Computed values

Hf3NbFe4Sn4 (P-43m) by DFT-r2SCAN -> volume 19.6 Å³/atom
Sc4Se3SCl4 (Cmm2) by r2SCAN+D4 -> volume 24.5 Å³/atom
Th6RuSb2 (P-62m) by DFT-r2SCAN -> volume 28.9 Å³/atom
Nd2Ru5B4 (Fmmm) by DFT-r2SCAN -> volume 14.1 Å³/atom
BaIrAs2 (C2/m) by DFT-r2SCAN -> volume 23.0 Å³/atom
Zr4N5 (C2/m) by DFT-r2SCAN -> volume 13.2 Å³/atom
MgTa2N4 (R-3) by DFT-r2SCAN -> volume 15.4 Å³/atom
GeOsSe (Pmn21) by r2SCAN+rVV10 -> volume 17.3 Å³/atom
Li18BeZn5P3 (P31m) by DFT-PBEsol -> volume 13.4 Å³/atom
FeB (Cmcm) by DFT-r2SCAN -> volume 8.1 Å³/atom [experimental value: FeB (Pnma): volume = 8.23 Å³/atom (300 K, diffraction)]
Sr2LaCu2ZnSi3 (Cmcm) by DFT (LDA) -> volume 21.2 Å³/atom
Ag31N16S8O16I (P1) by r2SCANh -> volume 15.2 Å³/atom
TlLu7Ge4O20 (Pc) by DFT-r2SCAN -> volume 13.6 Å³/atom
Rh12Pt2As7 (R-3) by DFT-r2SCAN -> volume 15.5 Å³/atom
TaIrPd4Pb2 (I4/mmm) by DFT-r2SCAN -> volume 19.8 Å³/atom
Ge4As2Te7 (R-3m) by r2SCAN+rVV10 -> volume 27.1 Å³/atom